Computed values

rhombohedral Al2Bi2Ca3O3 in R32 was studied in r2SCAN meta-GGA, where its enthalpy of formation equals -2.17 eV per atom. Within GGA-PBEsol, hexagonal Sn2Rh3B in P6/mmm is found to have an enthalpy of formation of -0.46 eV per atom. Chevrel-phase Mo3Li2S4 was studied in r2SCAN meta-GGA, where its enthalpy of formation equals -1.06 eV per atom. trigonal PdAg7F4 in P3m1 was studied in r2SCAN meta-GGA, where its enthalpy of formation equals -0.81 eV per atom. Within r2SCAN meta-GGA, Ni5Si3 in P-1 is found to have an enthalpy of formation of -0.49 eV per atom. CuGePSe in R3m was studied in r2SCAN meta-GGA, where its enthalpy of formation equals -0.20 eV per atom. Within r2SCAN meta-GGA, tetragonal TaGaTe in P4/nmm is found to have an enthalpy of formation of -0.25 eV per atom. Within r2SCAN meta-GGA, trigonal Ti2PtSr3O9 in P-3c1 is found to have an enthalpy of formation of -2.90 eV per atom. Within r2SCAN meta-GGA, Ca(N3)2 in Fddd is found to have an enthalpy of formation of -0.21 eV per atom. In experiments on it, the formation enthalpy is 46.15 kJ/mol (thermochemical measurement). Within r2SCANh, triclinic ZnCu15B16PSe31 in P1 is found to have an enthalpy of formation of -0.23 eV per atom. Within r2SCAN+rVV10, YZrBi in I4/mmm is found to have an enthalpy of formation of -0.71 eV per atom. CrTiTaO6 in Pc was studied in r2SCAN+U, where its enthalpy of formation equals -2.99 eV per atom.